First-principles data

When L12 ThRh3 is calculated with RPBE, the formation energy from the elements is -0.7 eV/atom. In experiments on ThRh3 (Pm-3m), the formation enthalpy is -321.7 kJ/mol, or -0.8335 eV/atom (cubic, 298 K). When disodium sulfite (P-3) is calculated with optB88-vdW, the unit cell dimension a is 5.474 angstrom and the unit cell dimension c is 6.067 angstrom. Measurements on it find a = 5.45, c = 6.14 Å (G3_2). We ran BLYP on YbAl2 (Fd-3m) and found that its formation energy from the elements is -0.4 eV/atom. We ran HISS on pentasilver orthoperiodate (R-3c) (r2SCAN-optimized structure) and found that its calculated bandgap energy is 1.8 eV. As measured, it has a band gap of 1.4 eV (optical).